Q: What does PBEsol give for EuIr2Si2 (space group I4/mmm)?
A: The cell volume per atom is 16.7 Å³/atom.
When it is measured, the volume is 16.78 Å³/atom (diffraction).

Q: What does HSE06 give for AgSSeY (space group R-3m)?
A: The cell volume per atom is 23.3 Å³/atom.

Q: What does r²SCAN give for BaYPt2P2 (space group P-3m1)?
A: The cell volume per atom is 21.6 Å³/atom.

Task: estimate the SevenNet-l3i5 (machine-learned potential) result for Ca2F8Rh (space group C2/m).
Answer: cell volume per atom 14.2 Å³/atom

Q: What does PET-OMAD-S+D3(BJ) (machine-learned potential) give for Te2AsPS (space group C2/m)?
A: The cell volume per atom is 22.2 Å³/atom.

Task: estimate the PET-MAD-S 1.6 (machine-learned potential) result for Ag2Nb3 (space group Fmmm).
Answer: cell volume per atom 17.7 Å³/atom

Q: What does PBEsol give for ordered Ta0.25Nb0.75Ni3 (space group Immm)?
A: The cell volume per atom is 11.9 Å³/atom.

Task: estimate the r2SCAN+D3(BJ) result for HfSe2Te4TiZr (space group Cm).
Answer: cell volume per atom 28.0 Å³/atom

Task: estimate the HSE06 result for La3O7Rh (space group Cmcm).
Answer: cell volume per atom 14.3 Å³/atom

Q: What does PET-MAD-S 1.6 (machine-learned potential) give for Al2Ga3N3As2 (space group C2)?
A: The cell volume per atom is 14.9 Å³/atom.

Q: What does r2SCAN+rVV10 give for AlGe3Ni4Y2 (space group P-4m2)?
A: The cell volume per atom is 15.6 Å³/atom.

Task: estimate the HSE06 result for InN4ScY2 (space group Pmm2).
Answer: cell volume per atom 13.3 Å³/atom

Task: estimate the r²SCAN result for CrRu5 (space group Amm2).
Answer: cell volume per atom 13.2 Å³/atom

Task: estimate the r²SCAN result for SbSc2Te (space group R-3m).
Answer: cell volume per atom 25.6 Å³/atom

Task: estimate the MACE-MPA-0 (machine-learned potential) result for CoIrZr (space group Imma).
Answer: cell volume per atom 15.4 Å³/atom

Q: What does PBEsol give for Hg3S2Se2Zn (space group C2)?
A: The cell volume per atom is 25.4 Å³/atom.

Q: What does MACE-MPA-0 (machine-learned potential) give for MoNb3W2 (space group P4/mmm)?
A: The cell volume per atom is 17.0 Å³/atom.

Q: What does PET-OMat-S (machine-learned potential) give for HfZnGa2 (space group P4/mmm)?
A: The cell volume per atom is 16.7 Å³/atom.

Task: estimate the r²SCAN result for AsAuO4 (space group I-4).
Answer: cell volume per atom 13.6 Å³/atom

Task: estimate the optPBE-vdW result for Cu3Ge2NiSi2Sr4 (space group Fmm2).
Answer: cell volume per atom 22.3 Å³/atom

Task: estimate the r²SCAN result for Ag6AlGaMg8 (space group I4/mmm).
Answer: cell volume per atom 18.2 Å³/atom

Task: estimate the PET-OMat-S (machine-learned potential) result for Mg4Zn3 (space group P63/m).
Answer: cell volume per atom 18.8 Å³/atom

Task: estimate the PBEsol result for beta-USi2 (space group P6/mmm).
Answer: cell volume per atom 17.3 Å³/atom
When it is measured, the volume is 20.08 Å³/atom (diffraction).

Q: What does PBEsol give for Ga2IrLa5 (space group Pbam)?
A: The cell volume per atom is 28.2 Å³/atom.